Computed values

Measurements on Al2O8PbSi2 (monoclinic feldspar, C2/c) find a bulk modulus of 76.4 GPa (single crystal, 300 K, single-crystal XRD in diamond-anvil cell). DFT-PBEsol predicts that trigonal Al2O8PbSi2 in P-3, trigonal has an incompressibility of 99 GPa.

rVV10 predicts that Sc2GeS4 in R-3m has a cell volume per atom of 23 Å^3/atom.